DFT results

Ti3Co2Au3 in P-62m, no. 189, P = 8 GPa; DFT (r2SCAN); density of states N(E) averaged over approximately E_F ± 0.2 eV 0.676 states/eV per atom
gamma-titanium aluminide, +0.5% uniaxial strain parallel to [001]; DFT (PBEsol); density of states N(E) averaged over approximately E_F ± 0.2 eV 0.916 states/eV per atom; average electron speed at the Fermi level 3.669 10⁵ m/s; elastic strain energy 0.185 meV atom⁻¹; uniaxial stress (tension positive) 0.608 GPa
Gd2NiZn3 in Pmm2; rMS-RPBEl; density of states N(E) averaged over approximately E_F ± 0.2 eV 0.714 states/eV per atom; spin polarisation near the Fermi level 12.31 %; largest on-site spin moment 6.972 Bohr magnetons
CeIrGe3 in I4mm, no. 107; hybrid DFT (HSE06); density of states N(E) averaged over approximately E_F ± 0.2 eV 0.219 states/eV per atom; spin polarisation near the Fermi level -3.15 %; largest on-site spin moment 0.988 Bohr magnetons; vs lab value: ordered moment 0.62 μB (for Ce, 1.5 K, powder neutron diffraction)
GdCuSi in P63/mmc, -3% biaxial strain in the (10-10) plane; DFT (r2SCAN); density of states N(E) averaged over approximately E_F ± 0.2 eV 0.291 states/eV per atom; spin polarisation near the Fermi level 57.91 %; largest on-site spin moment 6.823 Bohr magnetons
Ru4Ni5 in I4/mmm, no. 139; DFT (r2SCAN); density of states N(E) averaged over approximately E_F ± 0.2 eV 1.452 states/eV per atom; G_VRH 122.3 GPa; E_Hill 318.2 GPa; elastic constant C11 454.9 GPa; elastic constant C12 127.8 GPa; elastic constant C13 204.2 GPa
ordered Cd0.8Hg0.2O in C2/m, no. 12; AM05; density of states N(E) averaged over approximately E_F ± 0.2 eV 0.285 states/eV per atom
NbRu5Al4 in P4/mmm, no. 123, P = 5 GPa; M06-SX; density of states N(E) averaged over approximately E_F ± 0.2 eV 0.228 states/eV per atom
Mn3Co4Pt in P-4m2, no. 115; rev-vdW-DF2; density of states N(E) averaged over approximately E_F ± 0.2 eV 1.921 states/eV per atom; spin polarisation near the Fermi level 12.29 %; largest on-site spin moment 3.207 Bohr magnetons
Ta2FeIr3 in Cmmm; DFT (PBEsol); density of states N(E) averaged over approximately E_F ± 0.2 eV 0.480 states/eV per atom; G_VRH 153.3 GPa; E_Hill 395.9 GPa; ν_VRH 0.292; polycrystalline P-wave velocity 5.224 km/s; transverse elastic wave velocity in the polycrystal 2.834 km/s
Zr4MoC4 in I4/m, no. 87; DFT (r2SCAN); density of states N(E) averaged over approximately E_F ± 0.2 eV 0.412 states/eV per atom; G_VRH 142.3 GPa; E_Hill 346.5 GPa; elastic constant C11 422.4 GPa; elastic constant C12 101.5 GPa; elastic constant C13 95.73 GPa
Pd3Au2Ga2 in C2/m, no. 12, -1% uniaxial strain parallel to [001]; HSE12s (remark: doubtful: the cells may differ in a second way, such as a distortion that only some of them made, so their differences needn't come from the stated change); density of states N(E) averaged over approximately E_F ± 0.2 eV 0.265 states/eV per atom; elastic strain energy -1.833 meV atom⁻¹; uniaxial stress (tension positive) 0.392 GPa
CaFeSb2 in P4/nmm, no. 129, P = 1 GPa; DFT (PBEsol); density of states N(E) averaged over approximately E_F ± 0.2 eV 0.704 states/eV per atom; largest on-site spin moment 1.605 Bohr magnetons; magnetocrystalline anisotropy energy density (positive for an easy axis) -0.452 MJ/m³; orbital magnetic moment of the most magnetic element 0.092 Bohr magnetons
Sr2CuO3 in Immm, +1.5% biaxial strain in the (100) plane; BEEF-vdW; density of states N(E) averaged over approximately E_F ± 0.2 eV 0.135 states/eV per atom; elastic strain energy 4.612 meV atom⁻¹; half-trace of the in-plane stress tensor (compression negative) 3.353 GPa
Ag6HgGa in P4/mmm, no. 123; vdW-DF3-opt2; density of states N(E) averaged over approximately E_F ± 0.2 eV 0.321 states/eV per atom
CdPt5Pd2 in I4/mmm, no. 139, +3.6% [001]/[100] shear strain; HISS; density of states N(E) averaged over approximately E_F ± 0.2 eV 0.563 states/eV per atom; σ_shear 2.405 GPa